DFT results

formula  space group  system  theory  remark  result  expt.
h-boron nitride  #194  -0.8% uniaxial strain along [0001]  rev-vdW-DF2  -  mean transverse strain -0.002 %  -
BaPbTi2O6  #38  -0.8% uniaxial strain along [001]  DFT-PBEsol  -  lattice constant a 7.871 Å; lattice constant b 5.633 Å; lattice constant c 5.646 Å; density 7.113 g/cm³; mean distance to the nearest neighbour 2.035 Å; shortest distance from Ba to its first shell of neighbours 2.757 Å  -
dolomite-type BaB2TiO6  -  -  DFT-PBEsol  -  computed smallest direct gap 2.574 eV  -
CdBeH2F2  #65  -  DFT-PBEsol  -  computed smallest direct gap 3.095 eV  -
Sn2SiGeO8  #59  -  MACE-MPA-0 (machine-learned potential)  -  volume 10.7 Å³ per atom  -
ordered RuSn0.75Si0.25  #146  -  PET-OMat-S (machine-learned potential)  -  volume 16.6 Å³ per atom  -
Na3Li2F5  R-3m  -  PET-MAD-S 1.6 (machine-learned potential)  without LO-TO splitting  highest zone-center phonon 564 cm⁻¹  -
ordered In0.5Ga0.5S  -  two-dimensional crystal  DFT (LDA)  doubtful  ionization energy 6.74 eV  -
ordered Zr0.25Ti0.75Si  #6  -0.5% biaxial strain in the (001) plane  PET-MAD-S 1.6 (machine-learned potential)  -  volume 15.5 Å³ per atom  -
CsCrP2Se7  #5  -  DFT-PBE  -  lattice constant a 9.228 Å; lattice constant b 10.30 Å; lattice constant c 7.441 Å; density 3.795 g/cm³; mean distance to the nearest neighbour 2.396 Å; β of the conventional cell 98.28 °  -
In2CS  #160  -  PET-MAD-S 1.6 (machine-learned potential)  -  shear modulus (Hill average) 31.58 GPa; Young's modulus (Hill average) 82.80 GPa; elastic constant C11 142.2 GPa; elastic constant C12 51.73 GPa; elastic constant C13 36.10 GPa; elastic constant C33 127.3 GPa  -
Ba2CaHf3O9  P4/mmm  -  DFT-PBE  -  lattice constant a 4.168 Å; lattice constant c 12.50 Å; density 7.602 g/cm³; mean distance to the nearest neighbour 2.243 Å  -
TiSeN2S  I-4m2  on the lattice of HfSeN2S  DFT-PBEsol  -  density of states within about 0.2 eV of the Fermi level 0.705 states/eV per atom  -
B4 magnesium oxide  -  +5.4% shear strain between [1-100] and [0001]  r2SCAN+D4  -  static dielectric constant 5.7  unstrained MgO (phase not stated): static permittivity = 9.8 (single crystal, 80 K, at 8 GHz)
L10 MnGa  -  -  DFT-PBE  -  formation energy -0.15 eV per atom  -
BiSb3Se2Te4  -  two-dimensional crystal, -0.5% uniaxial strain along a shortest lattice vector  HSE06@PBE  -  electron affinity 4.10 eV  -
InGa2Al3N6  #8  -  DFT-PBEsol  -  lattice constant a 11.78 Å; lattice constant b 3.196 Å; lattice constant c 7.611 Å; density 5.032 g/cm³; mean distance to the nearest neighbour 1.923 Å; β of the conventional cell 105.0 °  -
Al2CoNi  #123  -  DFT-PBEsol  -  density of states within about 0.2 eV of the Fermi level 0.572 states/eV per atom  -
TaCu  #123  -  DFT-PBE  -  density 13.40 g/cm³; mean distance to the nearest neighbour 2.771 Å; lattice constant a 2.789 Å; lattice constant c 3.894 Å; mean distance from the Cu site to its 14 nearest neighbours 2.937 Å  -
MnCoPtNi  #25  -  DFT-PBEsol  -  lattice constant a 2.642 Å; lattice constant b 3.579 Å; lattice constant c 5.186 Å; density 12.45 g/cm³; mean distance to the nearest neighbour 2.474 Å; shortest distance from Ni to its first shell of neighbours 2.514 Å  -
SbNbO4  #65  at 8 GPa  DFT-PBEsol  -  longest distance from Nb to its first shell of neighbours 2.029 Å; change in volume -4.662 %  -
ScAlN2  P4/mmm  -  DFT-PBEsol  -  hole mass (harmonic mean over directions) 0.271 m_e  -
WVS2Se2  #156  +2% biaxial strain in the (0001) plane  vdW-DF-cx  -  density of states within about 0.2 eV of the Fermi level 0.277 states/eV per atom; spin polarisation near the Fermi level -55.06 %; largest spin moment on one atom 0.850 μB  -
ordered Ge0.25Si0.75O2  #5  -1.5% biaxial strain in the (001) plane  rigid-ion Morse (force field)  -  volume 14.0 Å³ per atom  -
BaSeO3 (barium selenite)  #11  -  DFT-PBEsol  -  bulk modulus 49 GPa  -
TiHfCN  #123  -  DFT-PBE  -  lattice constant a 3.135 Å; lattice constant c 4.500 Å; density 9.475 g/cm³; mean distance to the nearest neighbour 2.217 Å  -
In2GaAlS6  P-6m2  -  DFT (LDA)  -  formation energy -0.73 eV per atom  -
Ti4Si3Ge  P2/m  -  SevenNet-l3i5 (machine-learned potential)  doubtful  bulk modulus 110 GPa  -
ordered InSe0.5S0.5  -  two-dimensional crystal  DFT (LDA)  -  electron effective mass 0.20 electron masses  -
MoP (molybdenum phosphide)  #187  at 2.5 GPa  DFT (LDA)  -  volume 13.8 Å³ per atom  MoP (P-6m2) at ambient pressure: volume = 14.35 Å³/atom (diffraction)
ZrSSe  -  two-dimensional crystal  hybrid DFT (HSE06)  -  computed smallest direct gap 2.050 eV  -
Ga5AlP6  #21  -2.4% biaxial strain in the (001) plane  DFT (r2SCAN)  -  electron effective mass 0.33 electron masses  -